WFe2AuN in P4/mmm
functional: PET-OMat-S (machine-learned potential)
remark: not the ground state
cell volume per atom: 13 Å³/atom

trigonal HgMn3Se3Te in P3m1
functional: WC
remark: not the ground state
magnetic moment: 1.9 μB per atom

rhombohedral Hg2Zn5S5Se2 in R3m, +1.6% equibiaxial strain in (0001), other strain components zero
functional: HSE06
computed band gap E_g: 1.7 eV

Ge2H12B2N2 in P21/c
functional: SCAN
computed smallest direct gap: 4.320 eV

cubic ZnCu7 in Fm-3m
functional: MACE-MPA-0 (machine-learned potential)
arithmetic mean of the Voigt and Reuss shear moduli: 43.44 GPa
VRH Young's modulus: 116.7 GPa
elastic tensor component C11: 148.4 GPa
elastic tensor component C12: 112.1 GPa
elastic tensor component C44: 76.81 GPa
Poisson's ratio (Voigt–Reuss–Hill average): 0.343

tetragonal Fe7Si in I4/mmm
functional: r²SCAN
remark: doubtful
lowest zone-center optical phonon frequency (negative if imaginary): 170.7 1/cm

Sb2SSe2 in P-3m1
functional: HSE06+D3(BJ)
computed smallest direct gap: 0.391 eV
expt.: Sb2SSe2 (alloy, Pnma): band gap = 1.25 eV (nanostructure, optical absorption)

InAlPSb in P21/m
functional: AM05
N(E) within ~0.2 eV of E_F: 0.293 states/eV per atom

Te2O2SeS in Pm, +2% biaxial strain in the (001) plane
functional: HSE06+D3
threshold energy for strong absorption (10 per micrometer): 3.131 eV
optical reflectance for 589 nm light: 25.46 %
refractive index at 589 nm: 3.037
optical extinction coefficient at a wavelength of 589 nm: 0.001
refractive index at 193 nm: 1.510
optical extinction coefficient at a wavelength of 193 nm: 1.917

AlB2-type NbB2, +4.5% shear, axes [1-100] and [11-20]
functional: HSE06
computed band gap E_g: 0.0 eV
expt.: unstrained NbB2 (AlB2 type, P6/mmm): band gap = 0 eV (a metal, no gap)

monoclinic Cu3AsS3Se in Cm, -2.25% equibiaxial strain in (010), other strain components zero
functional: r²SCAN
N(E) within ~0.2 eV of E_F: 0.074 states/eV per atom
E_strained − E_unstrained: 12.20 meV/atom
⟨σ_∥⟩ (tension positive): -4.588 GPa

ZrTa2Se4Te2 in P3m1, on the lattice of ZrPt2Se4Te2
functional: r²SCAN+rVV10
mean nearest-neighbour distance: 2.686 Å
average Ta-site bond length (6 nearest neighbors): 2.679 Å

Cd4S3Se in Pm
functional: r²SCAN
cell volume per atom: 26 Å³/atom

trigonal RbMgCrCl6 in P312, FM ordering
functional: LDA
magnetic moment: 0.3 μB per atom

trigonal Ta2VS6 in P-31m
functional: rev-vdW-DF2
heat of formation: -1.1 eV/atom

orthorhombic ZrIrCo in Imma, -0.5% equibiaxial strain in (010)
functional: r²SCAN
cell length a: 4.887 Å
unit-cell edge length b: 5.252 Å
unit-cell edge length c: 7.016 Å
mass per unit volume: 12.63 g/cc
mean nearest-neighbour distance: 2.605 Å
shortest bond length from Co to its first coordination sphere: 2.443 Å

orthorhombic LiAgCu4Ga2S8 in Amm2, +2% equibiaxial strain in (010)
functional: PBEsol
cell volume per atom: 19 Å³/atom

orthorhombic Pd3Hg4 in Immm
functional: MACE-MPA-0 (machine-learned potential)
compression modulus: 84 GPa

Mn5Sn2Si in Cmmm
functional: PBEsol
heat of formation: 0.1 eV/atom

V2Sn2S5Se3 in Pm
functional: HLE17
magnetic moment: 0.2 μB per atom

Li2SrGeS3Se in Cm
functional: PBEsol
m_h* (harmonic average over directions): 0.718 m_e

monoclinic Cu2As2O7 in C2/m, uniaxially strained by +0.8% along [001]
functional: PBEsol
computed band gap E_g: 0.0 eV

cubic LiLuRhSb in F-43m, with the lattice vectors of LiScRhSb
functional: r²SCAN
elastic tensor component C44: 92.12 GPa
Poisson's ratio (Voigt–Reuss–Hill average): 0.289
longitudinal sound speed in the polycrystalline material: 4.795 km s⁻¹
isotropic aggregate V_S: 2.614 km s⁻¹
Debye temperature derived from elastic moduli: 341.4 K

Ag2AlGaS4 in I-42m
functional: PBEsol
elastic tensor component C13: 64.88 GPa
elastic tensor component C33: 104.5 GPa
elastic tensor component C44: 28.19 GPa
Poisson's ratio (Voigt–Reuss–Hill average): 0.364
longitudinal sound speed in the polycrystalline material: 4.838 km s⁻¹
isotropic aggregate V_S: 2.235 km s⁻¹